DFT results

Q: What does PET-OMat-S (machine-learned potential) give for PtCuAl2 (P4mm) (remark: without LO-TO splitting)?
A: The highest phonon wavenumber at q = 0 (without LO–TO splitting) is 311 1/cm.

Q: What does DFT (PBEsol) give for RuCu2Al (Fm-3m) (remark: without LO-TO splitting)?
A: The highest phonon wavenumber at q = 0 (without LO–TO splitting) is 277 1/cm.

Q: What does MACE-MPA-0 (machine-learned potential) give for NbMo2Si6 (C222) (remark: without LO-TO splitting)?
A: The highest phonon wavenumber at q = 0 (without LO–TO splitting) is 408 1/cm.

Q: What does PET-OMat-S (machine-learned potential) give for TaVW2 (P2/m) (remark: without LO-TO splitting)?
A: The highest phonon wavenumber at q = 0 (without LO–TO splitting) is 271 1/cm.

Q: What does PET-OMAD-S (machine-learned potential) give for Pb3SeTe2 (P-3m1) (remark: without LO-TO splitting)?
A: The highest phonon wavenumber at q = 0 (without LO–TO splitting) is 116 1/cm.

Q: What does PET-OMAD-S (machine-learned potential) give for Ga5P3AsSb (Cm) (remark: without LO-TO splitting)?
A: The highest phonon wavenumber at q = 0 (without LO–TO splitting) is 359 1/cm.

Task: estimate the EAM (force field) result for Fe2Co5Ni3 (P3m1) (remark: without LO-TO splitting).
Answer: highest phonon wavenumber at q = 0 (without LO–TO splitting) 310 1/cm

Task: estimate the r2SCAN meta-GGA result for MgZn2SSe2 (P3m1) (remark: without LO-TO splitting).
Answer: highest phonon wavenumber at q = 0 (without LO–TO splitting) 345 1/cm

Task: estimate the PET-OMat-S+D3(BJ) (machine-learned potential) result for Be2BiI (P3m1) (remark: without LO-TO splitting).
Answer: highest phonon wavenumber at q = 0 (without LO–TO splitting) 502 1/cm

Q: What does MACE-MPA-0 (machine-learned potential) give for Cd2ZnS3 (P3m1) (remark: without LO-TO splitting)?
A: The highest phonon wavenumber at q = 0 (without LO–TO splitting) is 302 1/cm.

Q: What does WC give for α-CaF2 ((001) in-plane biaxial strain of -1%) (remark: without LO-TO splitting)?
A: The highest phonon wavenumber at q = 0 (without LO–TO splitting) is 329 1/cm.
When unstrained CaF2 (fluorite, Fm-3m) is measured, the highest zone-centre phonon is 323 cm⁻¹ (single crystal, 300 K, Raman spectroscopy).

Q: What does PET-MAD-S 1.6 (machine-learned potential) give for Cd5PbTe6 (C2/m) (remark: without LO-TO splitting)?
A: The highest phonon wavenumber at q = 0 (without LO–TO splitting) is 123 1/cm.